Calculated properties

[DFT-PBEsol] Al6 Cu1 Ni3 Pt6 (I4mm): density of states within about 0.4 eV of the Fermi level = 0.464 states/eV per atom, energy of mixing from Pt3Cu2Al3 and Pt3Ni2Al3 in the P4mm structure = -15.23 meV/atom
[revTPSS] Ca2ScSbO6 (Fm-3m): electron effective mass = 0.37 electron masses
[DFT-r2SCAN] S1 Se3 Te1 Zn5 (P1): lattice constant a = 4.035 Å, lattice constant b = 5.686 Å, lattice constant c = 10.67 Å
[PET-OMat-S (machine-learned potential)] Sc2Cu2Bi (P4/mbm), neutral N interstitial, 30-atom cell, from the pure elements (remark: doubtful: it relaxed to a cell whose proportions differ from the given one's by over 8%): formation energy = -1.49 eV
[optB88-vdW] Ni3 Ta1 (R-3m): calculated band gap = 0.00 eV
[vdW-DF] Ir1 Ru2 Sc3 (P-3m1): density of states within about 0.4 eV of the Fermi level = 0.609 states/eV per atom
[HSE12+SOC] (010) Li1 Na1 Se2 Zn1 surface (C2/m), 8.1 Å slab: calculated smallest direct gap = 3.058 eV
[DFT-HSE06] In3 La5 O1 (Fmmm): density of states within about 0.4 eV of the Fermi level = 0.648 states/eV per atom
[DFT-HSE06] Sc4MoAl3 (I4/mmm), Ti substituting for Sc, 5% Ti (remark: doubtful: the average over energy may be far from the value at the Fermi level itself, and can even change the other way): density of states within about 0.4 eV of the Fermi level = 0.350 states/eV per atom
[DFT-HSE06] (101) Al4 Ge2 Rh1 Y2 surface (I4/mmm), 8.1 Å slab: calculated band gap = 0.00 eV
[DFT-r2SCAN] (100) Ga1 Pt1 Zr4 surface (I422), 13.3 Å slab: work function = 3.20 eV
[HSE06+D3(BJ)] Pt4S4Se3Te (Pm), Cl substituting for S (site 3 of 4), 1 in 8: substitution energy = 0.96 eV
[DFT-PBEsol] (001) Bi1 Ca2 F1 surface (P21/c), 6.9 Å slab: surface energy = 0.42 J/m²
[DFT-HSE06] Cd2 Hg1 Te3 (P-4m2), neutral tellurium-on-mercury antisite (Te(Hg)), 24 atoms per supercell, pure elements as reference (remark: doubtful: it includes the strain energy of another functional's geometry): formation energy = 1.82 eV
[DFT-HSE06] (110) eta-manganese(II) nitride surface (I4/mmm), 7.9 Å slab (remark: not the ground state): calculated band gap = 0.00 eV
[DFT-r2SCAN] (010) MnP-type nickel germanide surface, 6.9 Å slab: surface energy = 1.60 J/m²
[r2SCAN+rVV10] rubidium carbodiimide (C2/m), boron substitutional on carbon (B(C)), 1/7 substitution: net spin moment of the cell = 1 μB, largest spin moment on one atom = 0.278 μB
[DFT (LDA)] (100) As1 Nb3 P2 surface (Fdd2), 7.1 Å slab: calculated band gap = 0.00 eV
[PET-OMat-S+D3(BJ) (machine-learned potential)] Sb1 Se3 Si1 (R-3): shear modulus (Hill average) = 14.52 GPa, Young's modulus (Hill average) = 37.73 GPa, elastic constant C11 = 84.83 GPa, elastic constant C12 = 41.57 GPa, elastic constant C13 = 16.39 GPa, elastic constant C33 = 26.01 GPa
[DFT-HSE06] La2Sc3 (R-3m): density of states within about 0.4 eV of the Fermi level = 1.028 states/eV per atom
[DFT-HSE06] In1 Sn5 (Cmmm) (remark: doubtful: it includes the strain energy of another functional's geometry): formation energy = 0.14 eV per atom
[PBEsol+D3] S1 Sb2 Se2 (R3m), 2D sheet, 3L (remark: doubtful: the gap is so narrow that the bands may be crossed or inverted): calculated band gap = 0.06 eV; vs experimental value: S1 Sb2 Se2 (alloy, Pnma): band gap = 1.25 eV (nanostructure, optical absorption)
[r2SCAN+rVV10+SOC] Ge4 Sn1 Sr2 Zn3 (P-4m2), neutral strontium-on-zinc antisite (Sr(Zn)) (4-fold site), 30 atoms per supercell, pure elements as reference: formation energy = 0.15 eV
[r2SCAN+rVV10] CrPt3 (P63/mmc), (0001) surface, 11.2 Å film: density of states within about 0.2 eV of the Fermi level = 1.258 states/eV per atom, spin polarisation near the Fermi level = 45.09 %, largest spin moment on one atom = 3.577 μB